How well do first-principles methods describe LiSrB9O15 (R3c)?

Volume: calculated: r2SCAN 11.03 Å³/atom | experiment: 10.98 Å³/atom (diffraction)